K5Li2NdF10 (Pnma): theory against experiment

Volume. Calculations give 15.14 Å³/atom with r²SCAN. Experiment gives 15.40 Å³/atom (diffraction).